Calculated properties

We ran r2SCAN+rVV10 on BaBe2O3 (space group R3, no. 146) and found that its calculated band gap E_g is 3.8 eV.
In the lab, CsPb2Cl5 (I4/mcm) shows an optical gap of 4.27 eV (from a direct Tauc plot, at an unstated temperature, by optical absorption, on a thin single-crystal plate). We ran hybrid DFT (HSE06) on tetragonal CsPb2Cl5 and found that its calculated band gap E_g is 4.8 eV.
When Cu2TiGeS4 (space group Cm, no. 8) is calculated with DFT (r2SCAN), the calculated band gap E_g is 0.0 eV.
When CaSn3 (space group Pm-3m, no. 221) is calculated with DFT-PBE, the calculated band gap E_g is 0.0 eV.
When InAl3N4 (space group Pm, no. 6) is calculated with hybrid DFT (HSE06), the calculated band gap E_g is 3.4 eV.
When LiVO2(OH)2 (space group Fdd2, no. 43) is calculated with DFT (r2SCAN), the calculated band gap E_g is 3.6 eV.
We ran hybrid DFT (HSE06) on Zn3(BO3)(PO4) (space group P-6, no. 174) and found that its calculated band gap E_g is 5.2 eV.
When Mg2Ga (space group I4/mcm, no. 140) is calculated with DFT (r2SCAN), the calculated band gap E_g is 0.0 eV.
When NbSe2Cl2 (space group P-1, no. 2) is calculated with HSE06+D3, the calculated band gap E_g is 1.8 eV.
When Au3PO4 (space group C2/c, no. 15) is calculated with hybrid DFT (HSE06), the calculated band gap E_g is 2.5 eV.
We ran evGW0 on Na3OI (space group Pm-3m, no. 221) and found that its calculated band gap E_g is 4.4 eV.
We ran DFT (r2SCAN) on Zn3(AsO4)2 (space group R-3m, no. 166) and found that its calculated band gap E_g is 2.3 eV.
Experimentally, TaV2 (Fd-3m) has a band gap of 0 eV (C-15, a metal, no gap). When C15 TaV2 (space group Fd-3m) is calculated with DFT (r2SCAN), the calculated band gap E_g is 0.0 eV.
We ran DD-RSH-CAM with spin-orbit coupling on PbMg2I6 (space group P-3m1, no. 164) and found that its calculated band gap E_g is 3.3 eV.
We ran hybrid DFT (HSE06) on RbNbB2O6 (space group Pmn21) and found that its calculated band gap E_g is 4.8 eV.
When ThSiTe (space group Imm2, no. 44) is calculated with r2SCAN+rVV10, the calculated band gap E_g is 0.0 eV.